DFT results

At the HSE06@PBE level, Ba2AlTaO6 (space group Fm-3m) (started as Fm-3m) shows a calculated band gap of 5.48 eV.
At the HSEsol level, Mn<sub>2</sub>SeTe (space group #21) shows a calculated band gap of 2.27 eV. Experiment gives Mn2SeTe (alloy, P63mc) a band gap of 2.7 eV (film, UV-visible optical transmission).
According to GW (G0W0 from PBE), scheelite-type yttrium orthovanadate has a calculated band gap of 4.70 eV. In the lab, YVO4 (I41/amd) shows a band gap of 3.78 eV (optical absorption).
According to DFT (PBEsol), ScPt<sub>3</sub> (space group #221) (on the lattice of ScGa3) has a calculated band gap of 0.00 eV.